Simulation summary

At the DFT (PBE) level, Sr2MgB2O6 (space group C2/m) shows an a of 9.125 Å, a b-axis lattice constant of 5.191 Å, a c of 6.197 Å, a mass density of 4.094 g cm⁻³, a mean nearest-neighbor separation of 1.674 Å and an average distance between Mg and its 6 nearest neighbours of 2.116 Å. Experiment gives it a = 9.046, b = 5.158, c = 6.103 Å (single crystal, 113 K, single-crystal X-ray diffraction, on the paper's own axes).
According to PBE+D3(BJ), bromine substituting for sulfur (BrS) (next to 2 Pt and 1 Sn) in PtSn2S2Se4 (space group Cm) (1 of 6 replaced) has an a of 13.07 Å, a b-axis lattice constant of 3.786 Å, a c of 8.519 Å, an average of the 3 shortest interatomic distances from the doping site of 2.760 Å and a lattice volume change on a per-atom basis of 0.688 %.
According to DFT (PBEsol), MnCoP2 (space group Pmn21) has an a of 3.010 Å, a b-axis lattice constant of 5.112 Å, a c of 5.736 Å, a mass density of 6.615 g cm⁻³, a mean nearest-neighbor separation of 2.213 Å and a shortest nearest-neighbor distance of 2.206 Å.
According to r2SCAN meta-GGA, SnGeS3Se (space group C2/m) has an a of 12.53 Å, a b-axis lattice constant of 7.134 Å and a c of 7.392 Å.
At the r2SCAN meta-GGA level, KMgH3 (space group Pm-3m) shows an a of 3.985 Å. In experiments on it, a = 4.01 Å (perovskite).
According to DFT (PBEsol), Ga3PAs2 (space group Imm2) has an a of 3.948 Å, a b-axis lattice constant of 11.84 Å, a c of 5.584 Å, a mass density of 4.961 g cm⁻³, a mean nearest-neighbor separation of 2.387 Å and an average distance between Ga and its 4 nearest neighbours of 2.418 Å.
According to DFT (PBEsol), boron substituting for silicon (BSi) in HgCu2SiSe4 (space group I-4) (1 of 4 replaced) has an a of 5.564 Å, a c of 11.24 Å, an average of the 4 shortest interatomic distances from the doping site of 2.096 Å and a lattice volume change on a per-atom basis of -2.549 %.
According to DFT (PBEsol), a substitutional arsenic atom (AsSi) in silicon (space group I41/amd) (1-in-32 doping, with -0.8% equibiaxial strain parallel to (001)) has an a of 3.822 Å, a c of 5.460 Å, an average of the 4 shortest interatomic distances from the doping site of 2.416 Å and a lattice volume change on a per-atom basis of 0.021 %.
According to DFT (PBEsol), orthorhombic platinum silicide has an a of 5.585 Å, a b-axis lattice constant of 3.607 Å, a c of 5.913 Å, a mass density of 12.44 g cm⁻³, a mean nearest-neighbor separation of 2.422 Å and a shortest nearest-neighbor distance of 2.422 Å. Experiment gives it a = 5.577, b = 3.587, c = 5.916 Å (diffraction, on the paper's own axes) and a density of 12.4 g/cm³ (300 K).
According to DFT (PBEsol), SrSi6N8 (space group Imm2) has an a of 7.889 Å, a b-axis lattice constant of 9.300 Å and a c of 4.813 Å. As measured, it has a = 7.855, b = 9.26, c = 4.801 Å (diffraction, on the paper's own axes).
According to r2SCAN meta-GGA, TiVSiGe (space group Pmm2) has an a of 2.899 Å, a b-axis lattice constant of 8.148 Å and a c of 4.911 Å.
At the DFT (PBEsol) level, Cd5HgSTe5 (space group P1) shows an a of 4.526 Å, a b-axis lattice constant of 8.683 Å, a c of 10.74 Å, a mass density of 6.064 g cm⁻³, a mean nearest-neighbor separation of 2.721 Å and an average distance between S and its 4 nearest neighbours of 2.591 Å.
At the DFT (PBE) level, alumina (space group Pnnm) shows an a of 4.708 Å, a b-axis lattice constant of 9.707 Å and a c of 3.024 Å.
According to DFT (PBE), ordered Cd0.5Zn0.5Te (space group R3m) has an a of 4.520 Å, a c of 22.29 Å, a mass density of 5.470 g cm⁻³, a mean nearest-neighbor separation of 2.728 Å and a shortest nearest-neighbor distance of 2.676 Å.
At the DFT (PBEsol) level, nitrogen substituting for sulfur (NS) in platinum(II) sulfide (space group P42/mmc) (1-in-16 doping, with -1% equibiaxial strain parallel to (001)) shows an a of 3.439 Å, a c of 6.047 Å, an average of the 4 shortest interatomic distances from the doping site of 2.109 Å and a lattice volume change on a per-atom basis of -1.194 %.
At the DFT (PBE) level, IrMo3O8 (space group R-3) shows an a of 7.055 Å and a c of 8.638 Å.